With r2SCAN+U, we obtain for CoMnO₄ (cobalt manganese oxide) (C2/c, #15) a magnetic moment of 0.00 μB/atom.
Calculations on CsBe₂F₅ (cesium beryllium fluoride) (P4₁32, #213) with r2SCAN0 yield a calculated minimum vertical gap between the valence and conduction bands of 10.85 eV, a density of 3.36 g/cm^3 and a decomposition energy (negative if stable) of -15 meV/atom.
With hybrid DFT (HSE06), we obtain for Li4MnO4F (I-4) a maximum local magnetic moment of 1.56 Bohr magnetons, a magnetization of 0.23 T and an energy of the lowest non-ferromagnetic order relative to the ferromagnetic state of 1 meV per magnetic atom.
With the RPA on the volume (on PBEsol's orbitals), we obtain for Ba₂ThF₈ (barium thorium fluoride) (I4/mmm, #139) a V0 (RPA) of 20.52 Å³/atom.
With LDA against the same structure, we obtain for La₂SeS₂ (P3̄m1, #164) (compare: structure) an E − E_ref (LDA, ref: lower-energy structure in the trial report) of 43 meV/atom.
Calculations on Ag₂FeO₃ (silver iron oxide) (C2, #5) with DFT (r2SCAN) yield an average volume per atom of 12.8 Å³/atom.
Calculations on YMgAu intermetallic (P6̄2m, #189) with DFT (r2SCAN) yield a K0 of 76 GPa.
With r2SCAN+U, we obtain for double perovskite La₂FeIrO₆ an average volume per atom of 12.5 Å³/atom.
Measurements on PbPdO2 (Imma) find a volume of 15.05 Å³/atom (diffraction). With DFT-PBE, we obtain for lead palladium oxide (Imma, #74) (spin polarisation off) an average volume per atom of 15.8 Å³/atom.
Calculations on Ba₂YWO₆ (barium yttrium tungsten oxide) (Fm3̄m, #225) with DFT (r2SCAN) yield an enthalpy of formation of -3.12 eV atom⁻¹.
With DFT-PBE, we obtain for CsNaI₂ (cesium sodium iodide) (Pna2₁, #33) a calculated minimum vertical gap between the valence and conduction bands of 3.66 eV.
Calculations on InSiSe₃ (P3̄1m, #162) with r2SCAN+rVV10 yield an enthalpy of formation of -0.62 eV atom⁻¹.
Calculations on LiV2F6 (P-31c) (element: V) with r2SCAN+U+V yield an average U value from linear response theory with r²SCAN of 5.49 eV and a mean linear-response V (metal–ligand, r2SCAN) of 1.24 eV.
Calculations on Sc₂Cr₄Al₃C₃ (scandium chromium aluminum carbide) (C2/m, #12) with DFT (r2SCAN) yield a rigidity modulus of 112.7 GPa and a modulus of elasticity of 267 GPa.
With r2SCAN+rVV10, we obtain for NaCuNiF₆ (sodium copper nickel fluoride) (R3̄, #148) an average volume per atom of 11.6 Å³/atom.
With DFT (r2SCAN), we obtain for Cr₆GaGe (chromium gallium germanide) (Pm3̄, #200) (spin polarisation off) a density of 8.01 g/cm^3, an E_coh of 3.34 eV atom⁻¹ and a DOS(EF) of 0.78 per eV per atom.